crystal; symmetry; system; theory; remark; result; measured
BaIn₂CaCl₆; R3; -; LDA; doubtful: it includes the strain energy of another functional's geometry; ΔEf -1.87 eV/atom; -
LuYN₂; P3̄m1; -; r2SCAN; -; "a-axis length 3.411 Å; unit cell dimension c 16.71 Å; calculated density 8.634 g/cm^3; ⟨dNN⟩ 2.409 Å; shortest bond length from Lu to its first coordination sphere 2.394 Å; maximum distance from Lu to its first-shell neighbors 2.395 Å"; -
RhTa₅; Cmmm; +2% axial strain in the [100] direction; r2SCAN; -; "a-axis length 3.342 Å; length of lattice vector b 13.56 Å; unit cell dimension c 4.569 Å; calculated density 16.16 g/cm^3; ⟨dNN⟩ 2.790 Å; shortest bond length from Ta to its first coordination sphere 2.770 Å"; -
Sb₂Au₂Sn; P3m1; -; PET-MAD-S 1.6 (machine-learned potential); -; "GH 12.30 GPa; Hill Young's modulus EH 34.57 GPa; C11 73.33 GPa; C12 46.72 GPa; C13 58.95 GPa; C33 77.57 GPa"; -
rhombohedral cadmium metastannate; -; +2.4% axial strain in the [11̄00] direction; PBEsol; doubtful; direction-averaged hole mass mh (harmonic mean) 3.008 m₀; -
C10H8N2S2; P21/c; at 1 GPa; r2SCAN+D3(BJ); -; mean atomic volume 9.9 Å^3/atom; C10H8N2S2 (P21/c) at ambient pressure: volume = 10.94 Å³/atom (153 K, diffraction)
Ti3Au; Pm-3m; on the lattice of Ti3Cu; r2SCAN; -; lowest ω_opt(Γ) (< 0 if imaginary) 166.5 cm-1; -
silicon(IV) oxide; P4₂/mnm; using the GeO₂ cell parameters; GLLB-SC; -; conduction-band effective mass 0.35 m₀; SiO2 (amorphous): electron mass = 0.5 m_e (film, tunnelling effective mass, thermally grown thin oxide, Fowler-Nordheim tunnelling)
Ba2Sr4N3H3; C2/m; +1% biaxial strain in the (010) plane; HSE03; -; conduction-band effective mass 0.59 m₀; -
HgAgKS₂; C2/m; biaxially strained by +1.5% in the (010) plane; r2SCAN; -; "elastic strain energy 1.099 meV/atom; average in-plane stress (σxx + σyy)/2 (tensile > 0) 0.469 GPa"; -
Hf4NbWN6; Amm2; -; PBEsol; -; "electronic density of states near the Fermi level (within about 0.4 eV) 0.325 states/eV per atom; GH 174.2 GPa; Hill Young's modulus EH 438.7 GPa; Poisson's ratio (Voigt–Reuss–Hill average) 0.259; longitudinal wave velocity of the polycrystalline aggregate 6.282 km/s; vt (polycrystal) 3.581 km/s"; -
AuNi₃N; Pm3̄m; -; PBEsol; -; ΔEf -0.11 eV/atom; -
MoCs₃O₃H₃; R3; +2% axial strain in the [11̄00] direction; HSE06; -; mean atomic volume 20.9 Å^3/atom; -
NiSc₂C₄; Ibam; -; PBEsol; -; mean atomic volume 10.9 Å^3/atom; -
Nb2PdS4; C2/m; -; PBEsol; -; Debye temperature from elastic constants 358.9 K; -
elemental selenium; Cmcm; -; LDA; -; mean atomic volume 27.2 Å^3/atom; Se (P21/c): volume = 28.47 Å³/atom (173 K, diffraction)
Co3Ni2Cu2; R3m; -; PBEsol; -; mean atomic volume 10.6 Å^3/atom; -
AlNb₂C MAX phase; P6₃/mmc; -; SevenNet-0 (machine-learned potential); -; ΔEf -0.56 eV/atom; -
InGaZnO4; R3m; -; HSE06; -; "a-axis length 3.315 Å; unit cell dimension c 25.85 Å; calculated density 6.356 g/cm^3; ⟨dNN⟩ 1.987 Å; shortest bond length from Zn to its first coordination sphere 1.984 Å; maximum distance from Zn to its first-shell neighbors 2.000 Å"; InGaZnO4 (R-3m): density = 6.1 g/cm³ (single crystal, epitaxial film, X-ray reflectivity)
GaIn₅As₂Sb₄; Cm; -; r2SCAN; -; ΔEf -0.27 eV/atom; -
NiAg2CuO4; P2/m; -1% biaxial strain in the (001) plane; PBEsol; doubtful; mean atomic volume 11.2 Å^3/atom; -
Ga2STe2; R-3m; -; r2SCAN+rVV10; -; mean atomic volume 24.5 Å^3/atom; -
AlNiCoTi; P4/nmm; -; HSE06; -; electronic density of states near the Fermi level (within about 0.4 eV) 0.521 states/eV per atom; -
AlVSc₂O₆; R3; -; r2SCAN; -; mean atomic volume 10.3 Å^3/atom; -